Computed values

AgZn (R-3m) by DFT-PBE -> average volume per atom 16.4 Å^3/atom [experimental value: AgZn (Pm-3m): volume = 15.72 Å³/atom (diffraction)]
ordered Mg0.375Cd0.375Zn0.25S (C2/m) by DFT-PBE -> mh* (harmonic average over directions) 0.552 m₀
KNaNiF4 (Fmm2) by PBE+U -> average volume per atom 14.7 Å^3/atom
Ba2AsTaO6 (Pmm2) by DFT (LDA) (remark: doubtful: it includes the strain energy of another functional's geometry) -> formation enthalpy -2.83 eV per atom
Cr2O3 (R-3c) by DFT-HSE06 -> calculated bandgap energy 4.46 eV [experimental value: band gap = 3.3 eV (crystalline)]
SrPbGe2O6 (P4/mmm), +2.25% uniaxial strain along [001] by SevenNet-0 (machine-learned potential) -> average volume per atom 11.8 Å^3/atom
Cd3ZnS4 (Cm), -1.2% uniaxial strain along [100] by optB88-vdW -> average volume per atom 24.5 Å^3/atom
CoNiGeSi (P21/m), +1.5% uniaxial strain along [001] by MACE-MPA-0 (machine-learned potential) -> strain-induced change in total energy 1.064 meV per atom, tension-positive uniaxial stress 1.849 GPa
Cd3SnSe3Te (P3m1) by DFT-PBEsol -> mh* (harmonic average over directions) 0.419 m₀
ordered Ga0.25Al0.75N (P-43m), -3% biaxial strain in the (001) plane by DFT-PBEsol -> static k value 8.7
zinc dichloride (ZnCl2), atomically thin sheet by revPBE -> calculated bandgap energy 4.75 eV
γ''-iron mononitride by PET-OMat-S (machine-learned potential) -> bulk modulus B0 254 GPa [experimental value: FeN (P63/mmc): bulk modulus = 185 GPa (single crystal, single-crystal synchrotron XRD in a diamond anvil cell)]
yttrium orthoaluminate (YAlO3) (R32), at 4 GPa by DFT-PBE -> average volume per atom 11.4 Å^3/atom [experimental value: YAlO3 (P63/mmc) at ambient pressure: volume = 12.34 Å³/atom (diffraction)]
Ga4TeSeS2 (P3m1) by HSE06@PBE -> calculated minimum direct energy gap 0.855 eV
ZnSnO2 (P4/nmm) by DFT (LDA) -> conduction-band effective mass 0.38 m₀
La2Co2O3Se2 (I4/mmm), no spin by DFT-PBEsol (remark: doubtful) -> DOS within ~0.2 eV of EF 0.568 states/eV per atom, E − E(FM start) -24.11 meV per Co atom
Cd (I4/mmm) by DFT-PBEsol -> elastic constant C44 30.09 GPa
PbSi3C4 (P3m1), +1.5% uniaxial strain along [11-20] by GFN1-xTB (tight binding) -> strain-induced change in total energy 2.558 meV per atom, tension-positive uniaxial stress 4.311 GPa
hexagonal gallium(II) telluride (P63/mmc) by PET-MAD-S 1.6 (machine-learned potential) (remark: doubtful: it includes the strain energy of another functional's geometry) -> total energy with respect to the P-6m2 structure -0.92 meV per atom
dhcp palladium, +3% biaxial strain in the (0001) plane by GFN1-xTB (tight binding) -> average volume per atom 16.1 Å^3/atom [experimental value: unstrained Pd (Fm-3m): volume = 14.71 Å³/atom (diffraction)]
MnCoW2O8 (P2) by CHGNet 0.3.0 (machine-learned potential) (remark: without LO-TO splitting) -> highest Γ-point phonon frequency 770 cm-1
NaLaZr2O6 (Fm-3m) by DFT-r2SCAN -> formation enthalpy -3.33 eV per atom
antifluorite Rb2S (Fm-3m), -2% biaxial strain in the (001) plane by DFT-PBEsol -> wavenumber of the lowest-lying optical phonon at the Brillouin zone centre (negative if imaginary) 83.37 cm-1
eta-Hf3N2 (R-3m), +1% biaxial strain in the (0001) plane by DFT-r2SCAN -> calculated bandgap energy 0.00 eV
Co15Al4 (P4/mmm), -3% biaxial strain in the (001) plane by DFT-PBEsol -> magnetic moment per atom 1.09 μ_B/atom
calcium chloride (CaCl2), atomically thin sheet, +3% uniaxial strain in its plane, at right angles to a shortest lattice vector by HSE06@PBE -> calculated bandgap energy 7.53 eV
hexagonal vanadium disilicide by TPSS -> average volume per atom 12.5 Å^3/atom [experimental value: volume = 12.82 Å³/atom (diffraction)]
L12 Ni3Fe by DFT (LDA) -> DOS within ~0.2 eV of EF 0.821 states/eV per atom, spin polarization near EF -60.46 %, maximum atom-resolved spin moment 2.817 μB [experimental value: ordered moment = 2.97 μB (Cu3Au type (L1_2), for Fe, 298 K, neutron diffraction and magnetization)]
beta-Si3N4 (P63/m), -0.5% uniaxial strain along [0001] by DFT-PBE -> calculated minimum direct energy gap 4.551 eV [experimental value: unstrained Si3N4 (c (cubic), Fd-3m): band gap = 4.8 eV]
WNb3O8 (Pmmm) by PW91 -> average volume per atom 11.8 Å^3/atom
ordered In0.5Ga0.5As (R-3m), on the lattice of InGaTe2 by DFT-PBEsol -> bulk resistivity × MFP, basal plane 9.181 10⁻¹⁶ Ω m², c-axis resistivity–mean free path product 9.595 10⁻¹⁶ Ω m²
TaNbCN (Pmm2) by DFT-PBEsol -> vt (polycrystal) 4.149 km s⁻¹, Debye temperature from elastic constants 617.3 K